First-principles data

1. Rh2Ag in P-3m1: DFT (PBEsol) cell volume per atom 14.5 Å³ per atom
2. CaLaFe4Ge4 in P4/mmm: HSEsol (remark: doubtful) cell volume per atom 17.8 Å³ per atom
3. Sr2ZrNi3Sb4 in P-4m2: AM05 cell volume per atom 21.9 Å³ per atom
4. Cu8SF6 in R-3: DFT (PBEsol) cell volume per atom 11.8 Å³ per atom
5. TaAu3 in Pm-3m: WC cell volume per atom 17.6 Å³ per atom
6. AgC4P3 in Ima2: rev-vdW-DF2 cell volume per atom 19.9 Å³ per atom
7. Fe3Sn in P63/mmc: PET-OMat-S (machine-learned potential) cell volume per atom 13.9 Å³ per atom [lab value: volume = 13.98 Å³/atom (diffraction)]
8. RuRhCo2Al4 in I4/mmm: r2SCAN meta-GGA cell volume per atom 12.3 Å³ per atom
9. ordered InP0.4As0.4Sb0.2 in C2: GAM cell volume per atom 30.3 Å³ per atom
10. copper metavanadate in P-1, uniaxial strain ∥ [001]: -2%: HSE06 hybrid DFT cell volume per atom 13.0 Å³ per atom
11. Ca2GaTe4 in P21/m: r2SCAN meta-GGA cell volume per atom 31.3 Å³ per atom
12. K2GeBr4 in I4/mmm: DFT (PBEsol) cell volume per atom 34.3 Å³ per atom
13. In2SnCl4 in C2/m: DFT (PBEsol) cell volume per atom 33.0 Å³ per atom
14. HfPtS4 in I41md: DFT (PBEsol) cell volume per atom 20.0 Å³ per atom
15. ordered Ta1.5Nb0.5Mo in I4/mmm, (001)-plane biaxial strain: +0.5%: r2SCAN meta-GGA cell volume per atom 17.2 Å³ per atom
16. palladium ditelluride in P-3m1, (10-10)-plane biaxial strain: +1.5%: DFT (PBEsol) cell volume per atom 24.4 Å³ per atom [lab value: unstrained PdTe2 (P-3m1): volume = 23.90 Å³/atom (113 K, diffraction)]
17. Mg2BeCd3Se6 in P3m1: DFT (PBEsol) cell volume per atom 25.7 Å³ per atom
18. Ba7AlBi2O2 in I4/mmm: r2SCAN meta-GGA cell volume per atom 35.5 Å³ per atom
19. Ti3MoCo2Si2Ge in Amm2: r2SCAN meta-GGA cell volume per atom 13.8 Å³ per atom
20. Ti7Te in Fm-3m: r2SCAN meta-GGA cell volume per atom 17.5 Å³ per atom
21. alpha-PbO2-type germania: DFT-LDA cell volume per atom 9.2 Å³ per atom [lab value: GeO2 (P42/mnm): volume = 9.26 Å³/atom (diffraction)]
22. KTlInF7 in Imma, ordered Imm2 structure with 0% unlike-atom pairs: r2SCAN meta-GGA cell volume per atom 15.8 Å³ per atom
23. TaNbZn4Tl2 in P4/mmm, -1% biaxial strain in the (110) plane: r2SCAN meta-GGA cell volume per atom 16.9 Å³ per atom
24. TiCoCuAl in F-43m: DFT (PBEsol) cell volume per atom 12.6 Å³ per atom
25. C12H4I4Te2S4 in P-1: r2SCAN+D3(BJ) cell volume per atom 19.8 Å³ per atom
26. CaAgAl4Ge2 in R-3m: DFT (PBEsol) cell volume per atom 20.1 Å³ per atom
27. TiSi2-type titanium digermanide: DFT (PBEsol) cell volume per atom 15.5 Å³ per atom [lab value: volume = 15.97 Å³/atom (diffraction)]
28. ZrTi2NiSi4 in Pm, (001)-plane biaxial strain: -3.6%: DFT (PBEsol) cell volume per atom 15.1 Å³ per atom
29. Sc3VN4 in P2/c: r2SCAN meta-GGA cell volume per atom 10.8 Å³ per atom
30. TaCo3 in P63/mmc: PET-OMat-S (machine-learned potential) cell volume per atom 12.0 Å³ per atom [lab value: TaCo3 (Pm-3m): volume = 12.36 Å³/atom (diffraction)]
31. Ga4BPAs4 in Imm2, +2% biaxial strain in the (100) plane: vdW-DF3-opt2 cell volume per atom 21.2 Å³ per atom
32. Cs2Rb2AuBr2Cl in P2/m: DFT-LDA cell volume per atom 39.0 Å³ per atom